Simulation summary

* intermetallic PdAg₂Cu₃Sn₂ in Pm: PET-OMAD-S (machine-learned potential) B_0 116 GPa
* indium(II) telluride (InTe) in P6̄m2: PBE+D3(BJ) B_0 23 GPa; vs measured: InTe (I4/mcm): bulk modulus 28.7 GPa (high-pressure diffraction)
* wurtzite cadmium(II) selenide: PBEsol B_0 52 GPa; vs measured: bulk modulus 53 GPa (wurtzite)
* chromium monocarbide (CrC) in P6̄m2, fixed WC cell: MACE-MPA-0 (machine-learned potential) B_0 108 GPa
* SrLi₂Si₂ (strontium lithium silicide) in I4/mmm: PET-OMat-S (machine-learned potential) B_0 34 GPa
* TaRhCo2 in P4/mmm: PBE B_0 252 GPa
* TaNb₆P₇ (tantalum niobium phosphide) in R3̄m: PET-MAD-S 1.6 (machine-learned potential) B_0 144 GPa
* SnGe₂S₃ in Cm: PET-OMAD-S (machine-learned potential) (remark: doubtful: it relaxed to a cell whose proportions differ from the given one's by over 8%) B_0 45 GPa
* double perovskite barium yttrium niobate: r2SCAN B_0 148 GPa
* rock salt germanium(II) selenide: PBE B_0 58 GPa; vs measured: GeSe (Pnma): bulk modulus 37.9 GPa
* Bi2SbSe3 in P3m1: LDA B_0 48 GPa
* In₆P₂As₃Sb in Cm: PET-OMAD-S (machine-learned potential) B_0 54 GPa
* GeSO₃ in P2₁/m: SevenNet-l3i5 (machine-learned potential) (remark: doubtful: it relaxed to a cell whose proportions differ from the given one's by over 8%) B_0 11 GPa
* Zn₂Hg₂S₃Se in P3m1: MACE-MPA-0 (machine-learned potential) B_0 54 GPa
* intermetallic Ni₂AuIn₃ in Cmmm: PET-OMat-S (machine-learned potential) B_0 95 GPa
* CuAu-ordered copper indium ditelluride: PBE B_0 43 GPa; vs measured: CuInTe2 (I-42d): bulk modulus 45 GPa (at room temperature)
* purple plague (AuAl2) in Fm-3m: PBEsol B_0 115 GPa
* cadmium aluminum oxide (CdAl₂O₄) in Imma: SevenNet-l3i5 (machine-learned potential) B_0 187 GPa
* rock salt lead monoselenide in Fm3̄m: PBEsol B_0 54 GPa; vs measured: bulk modulus 48.5 GPa
* intermetallic RuCo₃ in Pm3̄m: PBE B_0 211 GPa
* La₂PbTiO₆ (lanthanum lead titanium oxide) in R3̄: PBEsol B_0 104 GPa
* SnP₂ (tin phosphide) in P2₁/m: LDA B_0 36 GPa
* EuCdZnP₂ (europium cadmium zinc phosphide) in P3m1: MACE-MPA-0 (machine-learned potential) B_0 62 GPa
* InAlS₃ (indium aluminum sulfide) in P6₃/mmc: PET-OMat-S (machine-learned potential) B_0 78 GPa